Simulation summary

Formula, Space group, System, Theory, Remark, Result, measured
D023 MnPd3, -, -, DFT (PBEsol), -, average DOS within approximately ±0.2 eV of the Fermi level 0.889 states/eV per atom; spin polarization P close to the Fermi level -0.82 %; largest atomic spin magnetic moment 3.982 μ_B, "ordered moment 4.1 μB (long-period Cu3Au-type superlattice, powder, for Mn, neutron diffraction)"
Ti2SiN, R-3m, "biaxially strained by +2.25% in the (11-20) plane, cell otherwise fixed", DFT (PBE), -, average DOS within approximately ±0.2 eV of the Fermi level 0.699 states/eV per atom; Fermi-surface average of v_F 3.827 10⁵ m/s; E_strained − E_unstrained 14.90 meV per atom; average in-plane stress (σ_xx + σ_yy)/2 (tensile > 0) 8.035 GPa, -
CrAs, P63/mmc, -, DFT (LDA), -, average DOS within approximately ±0.2 eV of the Fermi level 0.596 states/eV per atom; Fermi-surface average of v_F 4.372 10⁵ m/s; spin polarization P close to the Fermi level 33.80 %; largest atomic spin magnetic moment 2.780 μ_B, "CrAs (orthorhombic MnP-type, Pnma): ordered moment 1.7 μB (powder, for Cr, neutron diffraction)"
Zr2CTl, P63/mmc, same cell size and shape as Zr2CSn, DFT (r2SCAN), -, average DOS within approximately ±0.2 eV of the Fermi level 0.283 states/eV per atom; Hill shear modulus 88.67 GPa; Hill-averaged Young's modulus 220.6 GPa; c11 276.6 GPa; c12 80.20 GPa; c13 79.25 GPa, -
ZrSbH3, Cmcm, -, DFT (PBE), -, average DOS within approximately ±0.2 eV of the Fermi level 0.231 states/eV per atom, -
Ag2ZnPbS4, I-42m, "(100) biaxial strain, ε = +2.4%", PBE+D3(BJ), doubtful, average DOS within approximately ±0.2 eV of the Fermi level 0.216 states/eV per atom, -
CaY, Pm-3m, -3% uniaxial strain along [110], DFT (PBEsol), -, average DOS within approximately ±0.2 eV of the Fermi level 1.713 states/eV per atom; Fermi-surface average of v_F 2.309 10⁵ m/s, -
CsTlI3, Pm-3m, -, DFT (r2SCAN), -, average DOS within approximately ±0.2 eV of the Fermi level 0.277 states/eV per atom, -